strontium silver arsenide (Sr₂AgAs) (R3̄m) | r2SCAN meta-GGA | volume: 34 Å³/atom
Zr5Ta (P-62m) | r2SCAN meta-GGA | volume: 22 Å³/atom
GaAl₃P₂Bi₂ (R3m) | HSE06 hybrid DFT | volume: 26 Å³/atom
beryllium mercury telluride (Be₃HgTe₄) (P4̄3m) | GFN1-xTB (tight binding) | volume: 24 Å³/atom
Hf₂TaNbSiGe (C2/c) | PET-OMat-S (machine-learned potential) | volume: 18 Å³/atom
Ga3AlN4 (I-42m), +2.4% biaxial strain in the (001) plane | r2SCAN meta-GGA | volume: 11 Å³/atom
zinc gallium tin nitride (ZnGa₂SnN₄) (Pmm2) | r2SCAN meta-GGA | volume: 12 Å³/atom
Au2Al3 (P-3m1) | PET-MAD-S 1.6 (machine-learned potential) | volume: 18 Å³/atom
Ti-Ir-Rh-In compound TiIrRhIn (I4̄m2) | MACE-MPA-0 (machine-learned potential) | volume: 16 Å³/atom
NaAg4Cl5 (I4/mmm), +0.75% uniaxial strain along [001] | HISS+SOC | volume: 22 Å³/atom
ScGa4AlSb6 (P3m1) | r2SCAN meta-GGA | volume: 30 Å³/atom
yuanjiangite (AuSn) | MACE-MPA-0 (machine-learned potential) | volume: 24 Å³/atom; vs experiment: volume = 22.35 Å³/atom (diffraction)
magnesium zinc oxide (MgZnO₂) (P4̄m2), 3 GPa | DFT (PBEsol) | volume: 12 Å³/atom
Sc2S3 (R-3c) | DFT (PBEsol) | volume: 21 Å³/atom
IGZO (InGaZnO₄) (R3m) | PET-MAD-S 1.6 (machine-learned potential) | volume: 12 Å³/atom
aluminum platinum gallium silicide (Al₄Pt₂GaSi) (P6̄m2) | r2SCAN+rVV10+SOC | volume: 16 Å³/atom
MgPbBeSnTe4 (P2/m) | PET-MAD-S 1.6 (machine-learned potential) | volume: 28 Å³/atom
ZrSi2 (I4/mmm) | mBEEF | volume: 16 Å³/atom; vs experiment: ZrSi2 (Cmcm): volume = 16.71 Å³/atom (diffraction)
BaAg2Sn (R-3m) | DFT (PBEsol) | volume: 27 Å³/atom
potassium strontium zirconium oxide (KSrZr₂O₆) (P4/mmm) | SevenNet-0 (machine-learned potential) | volume: 15 Å³/atom
Zr-V-Ru compound ZrVRu₂ (P4/mmm) | DFT (PBEsol) | volume: 15 Å³/atom
In₂PAs (R3m), (0001) plane strained biaxially by +2% | DFT (PBEsol) | volume: 28 Å³/atom
L-Mg₂NF, 20 GPa | PET-OMat-S+D3(BJ) (machine-learned potential) | volume: 9 Å³/atom; vs experiment: Mg2NF (I41/amd) at ambient pressure: volume = 11.00 Å³/atom (diffraction)
Zn₂Sb₂O₇ (C2/m) | MACE-MPA-0 (machine-learned potential) | volume: 15 Å³/atom
SnSi3 (Cm) | PET-MAD-S 1.6 (machine-learned potential) | volume: 23 Å³/atom
platinum silicide (PtSi₂) (Fm3̄m) | DFT (PBEsol) | volume: 16 Å³/atom
LuAg2GaS4 (I-4) | MS-B86bl | volume: 24 Å³/atom
PtNiAl2 (Cm) | r2SCAN meta-GGA | volume: 13 Å³/atom
Ag-In compound Ag₇In (Fm3̄m) | HSE06 hybrid DFT | volume: 18 Å³/atom
copper ruthenium bromide (Cu₂RuBr₆) (R3̄) | rVV10 | volume: 24 Å³/atom
beta-molybdenum digermanide (I4/mmm) | HSEsol | volume: 15 Å³/atom; vs experiment: MoGe2 (Pnma): volume = 15.65 Å³/atom (diffraction)
LaPtAs (Cmcm) | MACE-MPA-0 (machine-learned potential) | volume: 23 Å³/atom